According to DFT-PBEsol, Ba3CaMg2 in P4/mmm has a density of states within about 0.2 eV of the Fermi level of 1.117 states/eV per atom, a shear modulus (Hill average) of 10.00 GPa, a Young's modulus (Hill average) of 24.65 GPa, an elastic constant C11 of 23.94 GPa, an elastic constant C12 of 9.63 GPa and an elastic constant C13 of 12.70 GPa.
At the DFT-PBEsol level, CaPdAl6 in P4/mmm (remark: without LO-TO splitting) shows a highest zone-center phonon of 401 cm-1.
According to hybrid DFT (HSE06), monoclinic InGaAl2Sb4 in #8 has a calculated band gap of 1.1 eV.
According to r²SCAN+rVV10, iron antimonate (FeSbO<sub>4</sub>) in Cmmm has a magnetic moment of 0.8 μB/atom.
According to DFT (r2SCAN), BiNbO4 in C2/c (+2% biaxial strain in the (001) plane, other dimensions held) has a lowest optical phonon at the zone centre (negative if imaginary) of 39.80 cm⁻¹.
According to DFT (r2SCAN), Cd<sub>2</sub>Mg<sub>2</sub>SeTe<sub>3</sub> in R3m (remark: without LO-TO splitting) has a highest zone-center phonon of 276 cm-1.
At the DFT-PBEsol level, YSc<sub>2</sub>InN<sub>4</sub> in P4/mmm shows a calculated band gap of 0.3 eV.
At the hybrid DFT (HSE06) level, tetragonal germanium dioxide (+2% [110] uniaxial strain) shows a calculated band gap of 3.7 eV. In experiments on unstrained GeO2 (rutile, P42/mnm), the band gap is 4.68 eV (10 K, optical absorption).